With PBEsol, we obtain for ScSiB [I41md, #109] a volume of 12.6 Å³ per atom. Calculations on K2Cr2O7 [C2/m, #12] with r2SCAN yield a volume of 18.4 Å³ per atom. Experimentally, K2Cr2O7 (C2/m) has a volume of 16.18 Å³/atom (diffraction). Calculations on GeICl4 [P-1, #2] with optB86b-vdW yield a volume of 32.0 Å³ per atom. Calculations on Cu3TaPdTe4 [P-43m, #215] with r2SCAN yield a volume of 24.7 Å³ per atom. With r2SCAN, we obtain for CdTaS2 [P63/mmc, #194] a volume of 20.6 Å³ per atom. With r2SCAN, we obtain for BiAuO2 [C2/m] a volume of 18.1 Å³ per atom. Calculations on ordered KGa0.5Al0.5Te2 [I-42m, #121] with r2SCAN+rVV10 yield a volume of 35.5 Å³ per atom. Calculations on Rh4ZnB3 [Pmmm, #47] with r2SCAN yield a volume of 11.1 Å³ per atom. With r2SCAN, we obtain for LiMg3InAl [P4mm, #99] a volume of 20.6 Å³ per atom. Calculations on Ti2Cu [I4/mmm, #139] with r2SCAN yield a volume of 15.2 Å³ per atom. With r2SCAN, we obtain for Li4SrN2 [Pmmm, #47] a volume of 13.9 Å³ per atom. With r2SCAN+rVV10, we obtain for Sn(SCN)2 [P-1, #2] a volume of 19.5 Å³ per atom. When it is measured, the volume is 19.85 Å³/atom (diffraction).